Calculated properties

Formula, Space group, Case, Method, Result, experiment
(001) rock-salt AgCl surface, -, film thickness 11.2 Å, HSE06@PBE, ionization energy 6.79 eV, AgCl (Fm-3m): ionisation energy = 6 eV (photoemission threshold)
Cs4Au7Sn2, R-3m, "Li substituting for Au (6-fold site), sublattice concentration 1/14", GGA-PBE, density of states N(E) averaged over approximately E_F ± 0.4 eV 0.245 states/eV per atom, -
GdN, Fm-3m, -, GGA-PBE, highest Γ-point phonon frequency of the simulation cell 371.4 1/cm; max. atomic spin moment m_s 6.806 μB, "GdN (Fm-3m): ordered moment = 7 μB (film, 79.4 nm, for Gd, SQUID saturation magnetisation)"
MoSeTe, P-3m1, -, GLLB-SC, m_e* 0.60 m_0, -
SnGe3, P3m1, "neutral Sn monovacancy, 36-atom cell, Ge-rich growth conditions", r²SCAN, formation energy 2.56 eV, -
(010) GeSiO4 surface, P21/c, film thickness 8.7 Å, GGA-PBE, surface formation energy 0.82 J/m2, -
HfZrN2, Pmma, "W substituting for Hf, W doping level: 12.5%", GGA-PBEsol, lattice parameter a 5.424 Å; unit cell dimension b 3.123 Å; unit-cell parameter c 5.408 Å; average nearest-neighbor distance at the 6-coordinate dopant site 2.210 Å; change in average atomic volume -0.990 %, -
Ga2Te5, I4/m, "Ge substituting for Ga, sublattice concentration 1/8", SevenNet-0 (machine-learned potential), substitution energy 0.57 eV, -
HfGe2TiO8, Cmmm, "Ta substituting for Ge, sublattice concentration 1/4", GGA-PBE, lattice parameter a 6.560 Å; unit cell dimension b 6.641 Å; unit-cell parameter c 6.076 Å; average nearest-neighbor distance at the 6-coordinate dopant site 2.002 Å; change in average atomic volume 3.218 %, -
Na4AgCl3Br2, Immm, -, GGA-PBEsol, mean clamped-ion dielectric constant 3.153; long-wavelength refractive index n_∞ averaged over polarisation directions 1.776, -
KFeSe2, C2/c, "Ni substituting for Fe, sublattice concentration 1/8", GGA-PBEsol, cell spin magnetic moment 2 μB; max. atomic spin moment m_s 2.615 μB, -
LiCuBr2, Pmn21, "(100) surface, 8.0 Å film", HSEsol, EA 2.71 eV, -